DFT results

Within r2SCAN+rVV10, tetragonal LaOBiTe₂ (P4/nmm) is found to have an elastic constant C13 of 31.97 GPa, an elastic constant C33 of 64.80 GPa, an elastic constant C44 of 5.71 GPa and a Poisson's ratio (Hill average) of 0.344. trigonal NiCuAl₃ (P3̄m1) was studied in DFT (PBEsol), where its calculated band gap equals 0.0 eV. cubic RbTe₂O₆ (Fd3̄m) was studied in MACE-MPA-0 (machine-learned potential), where its lowest optical phonon at the zone centre (negative if imaginary) equals 38.76 cm⁻¹. Within MACE-MPA-0 (machine-learned potential), monoclinic HfSiO₄ (P2₁) (-3% biaxial strain in the (001) plane) is found to have a volume of 19 Å³ per atom. As measured, unstrained HfSiO4 (I41/amd) has a volume of 10.73 Å³/atom (diffraction). ilmenite-type MnGeO₃ (R3̄) was studied in DFT (r2SCAN), where its volume equals 10 Å³ per atom. As measured, MnGeO3 (Pbca) has a volume of 12.20 Å³/atom (diffraction). Within Tersoff (force field), cubic Si (Ia3̄) is found to have a volume of 18 Å³ per atom. Experimentally, it has a volume of 18.26 Å³/atom (diffraction). Within DFT-LDA, monoclinic MgHfTa₂O₈ (P2) is found to have a hole mass (harmonic mean over directions) of 2.150 m_e. NaYIr5Cu5 (Cmm2) (on the lattice of NaYIr5Au5) was studied in DFT (PBE), where its density of states within about 0.4 eV of the Fermi level equals 0.768 states/eV per atom. Within HSE06@PBE, rhombohedral LaAlO₃ (R3̄c) (+3% biaxial strain in the (0001) plane) is found to have a calculated smallest direct gap of 6.078 eV. In the lab, unstrained LaAlO3 (perovskite, R-3c) shows a band gap of 5.6 eV. Within DFT-LDA, monoclinic SnPbBr₄ (P2/m) (+3.6% shear strain between [010] and [001]) is found to have a calculated smallest direct gap of 1.941 eV. orthorhombic AgAuO (Cmme) (+1.6% uniaxial strain along [100]) was studied in PBE0@PBE, where its calculated smallest direct gap equals 2.457 eV. monoclinic RuWTi₂O₈ (Cm) was studied in PET-MAD-S 1.6 (machine-learned potential), where its volume equals 12 Å³ per atom. Within SevenNet-0 (machine-learned potential), layered LiTiS2 (P-3m1) is found to have a volume of 16 Å³ per atom. As measured, it has a volume of 16.03 Å³/atom (diffraction). LuNi4Cu5Zn2 (P4/mbm) was studied in DFT (PBE), where its largest spin moment on one atom equals 0.000 μB. Within PET-OMat-S (machine-learned potential), trigonal ordered Na₀.₇₅Li₀.₂₅S (P3m1) (-1% biaxial strain in the (0001) plane) is found to have an energy relative to the unstrained cell of 1.065 meV/atom and a mean in-plane stress, positive in tension of -0.825 GPa. hexagonal Sn (P6₃/mmc) was studied in DFT (PBEsol), where its elastic constant C44 equals 19.12 GPa, its Poisson's ratio (Hill average) equals 0.276, its Vickers hardness (empirical estimate) equals 3.359 GPa, its longitudinal speed of sound in a polycrystal equals 3.567 km/s, its transverse speed of sound in a polycrystal equals 1.983 km/s and its elastic Debye temperature equals 201.3 K. When Sn (I41/amd) is measured, the Vickers hardness is 5 kgf/mm² (typical value), the longitudinal speed of sound is 3.3 km/s (isotropic) and the transverse speed of sound is 1594 m/s (293 K). When Sn (metallic, I41/amd) is measured, the Debye temperature is 200 K. When Sn (tetragonal, I41/amd) is measured, the Poisson's ratio is 0.33 (298 K).